compound & symmetry & system & experiment & method & mean atomic volume [Å³ per atom] \\
\hline
monoclinic NbSeS & Pm & - & - & r2SCAN+D3(BJ) & 20.5 \\
Hf4TeSe3 & C2 & +0.8% biaxial strain in the (010) plane & - & SCAN+rVV10 & 20.1 \\
Pt2Cu3Ga2 & R3m & -1.5% uniaxial strain along [0001] & - & r2SCAN & 13.8 \\
SnSeTe & I212121 & - & - & PET-OMat-S (machine-learned potential) & 38.0 \\
rhombohedral SrReF6 & R-3 & - & - & SevenNet-l3i5 (machine-learned potential) & 20.4 \\
orthorhombic Ba2Pd3O5 & Cmmm & - & - & r2SCAN & 16.0 \\
Fe4Pt6CoNi & P4/mmm & at 6 GPa & - & EAM (force field) & 12.5 \\
monoclinic Fe2TeSeS2 & Pm & biaxially strained by +2% in the (100) plane & - & PBEsol & 16.3 \\
orthorhombic Y2TaN3O & Immm & under 10 GPa pressure & - & vdW-DF3-opt1 & 12.9 \\
hexagonal V5Ni & P63/mmc & - & - & MACE-MPA-0 (machine-learned potential) & 13.3 \\
hexagonal close-packed Ru & - & biaxially strained by +0.8% in the (0001) plane & unstrained Ru (P63/mmc): volume 13.55 Å³/atom (diffraction) & MS-PBEl & 13.6 \\
IrO2 & Pa-3 & - & IrO2 (P42/mnm): volume 10.68 Å³/atom (diffraction) & HSE12+SOC & 9.5 \\